Crystal; Space group; System; Method; Volume per atom [Å³/atom]; experimental value
Zn2SeTe; P3m1; +1% (10-10) biaxial strain; PET-OMAD-S (machine-learned potential); 25.5; -
InF3; Pm-3m; -; r2SCAN meta-GGA; 17.8; InF3 (R-3c): volume = 15.19 Å³/atom (diffraction)
SnGeSeTe; P4mm; +3% uniaxial strain parallel to [100]; optB88-vdW; 29.4; -
Li8GeO6; R-3; +1.6% biaxial strain in the (0001) plane; rigid-ion Morse (force field); 8.5; unstrained Li8GeO6 (P63cm): volume = 9.37 Å³/atom (diffraction)